Computed values

formula; symmetry; system; experimental value; functional; remark; result
Ni2LaBaAs2; P-3m1, No. 164; -; -; PET-OMat-S (machine-learned potential); -; E_f -0.90 eV per atom
CoRhSrP2; I-4m2, No. 119; -; -; DFT-HSE06; -; calculated band-gap energy 0.00 eV
Al4GaInN2As4; Cm, No. 8; -; -; PET-OMat-S (machine-learned potential); -; volume 20.0 Å³ per atom
ScGaAlN3; P63mc; -; -; DFT-r2SCAN; -; volume 12.0 Å³ per atom
MgYAuGa; F-43m; +2% uniaxial strain along [110], other dimensions held; -; DFT-PBEsol; -; frequency of the lowest Γ-point optical mode (negative values denote imaginary frequencies) 79.35 cm⁻¹
VHf2Se4Te2; P3m1, No. 156; -; -; DFT-r2SCAN; doubtful: it includes the strain energy of another functional's geometry; E_f -1.13 eV per atom
PtZrHfS6; Cm, No. 8; -; -; DFT-HSE06; -; calculated smallest direct gap 1.929 eV
IrLi3O4; Cmmm, No. 65; -; -; DFT-r2SCAN; not the ground state; frequency of the lowest Γ-point optical mode (negative values denote imaginary frequencies) 28.67 cm⁻¹
HfZnN2; I-42d, No. 122; -; -; DFT-r2SCAN; -; volume 13.4 Å³ per atom
Mo3W2; I4/mmm, No. 139; -; -; DFT-PBEsol; without LO-TO splitting; highest phonon wavenumber at q = 0 (without LO–TO splitting) 245 cm⁻¹
AlInAg2O4; P-3m1, No. 164; -; -; DFT-PBEsol; -; volume 12.7 Å³ per atom
CaSrP; P2/m, No. 10; -; -; r²SCAN+D3(BJ); -; "ρ 2.315 g cm⁻³; average nearest-neighbor distance ⟨d_NN⟩ 2.869 Å; mean Sr–neighbor distance (3 nearest neighbors) 2.987 Å; mean Ca–neighbor distance (3 nearest neighbors) 2.832 Å"
SnS2; R-3m, No. 166; -; -; r²SCAN+D3(BJ); -; relative energy (octahedral 1T polymorph taken as zero) 0.21 meV/atom
HfLi3CuZn; R3m; -; -; N12; -; E_f 0.15 eV per atom
Au3Ti2Ca; P4/mmm, No. 123; -; -; SevenNet-0 (machine-learned potential); -; "modulus of rigidity (Hill average) 13.14 GPa; aggregate Young's modulus Y (VRH) 37.59 GPa; second-order elastic constant C11 124.4 GPa; second-order elastic constant C12 119.8 GPa; second-order elastic constant C13 65.16 GPa; second-order elastic constant C33 99.00 GPa"
Al2CaB2O7; R32, No. 155; under 2 GPa; -; DFT-HSE06; -; volume 12.9 Å³ per atom
Cu4Al3GaGe4; I4mm; -; -; DFT-HSE06; -; frequency of the lowest Γ-point optical mode (negative values denote imaginary frequencies) 58.37 cm⁻¹
Sr6S5; C2/m, No. 12; -; -; PET-MAD-S 1.6+D3(BJ) (machine-learned potential); -; volume 29.5 Å³ per atom
SnNiLa2; R3m, No. 160; -; -; DFT-PBEsol; without LO-TO splitting; highest phonon wavenumber at q = 0 (without LO–TO splitting) 197 cm⁻¹
TlSbS3; Cmc21; -; -; vdW-DF3-opt2; -; volume 24.3 Å³ per atom
SnIn4Sb; P4mm, No. 99; -; -; MACE-MPA-0 (machine-learned potential); -; volume 28.8 Å³ per atom
Hg4MgS4Se; R3m, No. 160; biaxial ε_∥ = -0.8%, (0001) plane; -; HISS; -; volume 25.3 Å³ per atom
Pb5S4Se; R3m, No. 160; lattice parameters set to Hg5S4Se values; -; DFT-r2SCAN; -; "average nearest-neighbor distance ⟨d_NN⟩ 2.662 Å; average distance from the Pb site to its 4 nearest neighbors 2.696 Å"
PdScGe; P-62m, No. 189; -; -; AM05; -; volume 16.7 Å³ per atom
Zn2AgMg; I-4m2, No. 119; -; -; DFT-PBEsol; -; Debye temperature from elastic wave velocities 226.3 K
Ag2GeS3; Cmc2_1, No. 36; -; volume 22.06 Å³/atom (diffraction); PBE0; -; volume 22.7 Å³ per atom
Hg5Cd2Te7; R3m, No. 160; -; -; DFT-r2SCAN; -; volume 35.4 Å³ per atom
PdHfGe; P6_3mc, No. 186; -; -; PET-MAD-S 1.6 (machine-learned potential); without LO-TO splitting; highest phonon wavenumber at q = 0 (without LO–TO splitting) 234 cm⁻¹
Zr2WTaC4; Pmm2, No. 25; -; -; DFT-r2SCAN; -; electronic density of states near the Fermi level (within about 0.2 eV) 0.606 states/eV per atom
CaSrO2; P4/mmm, No. 123; -; -; DFT-PBEsol; -; calculated band-gap energy 3.23 eV
PdIr; P-6m2, No. 187; -; -; DFT-PBEsol; -; "(ρλ)_avg over directions 5.193 10⁻¹⁶ Ω m²; ab-plane ρ × λ 6.033 10⁻¹⁶ Ω m²; product of resistivity and electron mean free path along the c direction 4.061 10⁻¹⁶ Ω m²; Poisson's ratio (Voigt–Reuss–Hill average) 0.364; longitudinal wave speed c_L in a polycrystal 4.855 km s⁻¹; transverse wave speed c_T in a polycrystalline solid 2.248 km s⁻¹"
AgRb3Br2; I4/mmm, No. 139; -; -; rSCAN; -; calculated smallest direct gap 2.041 eV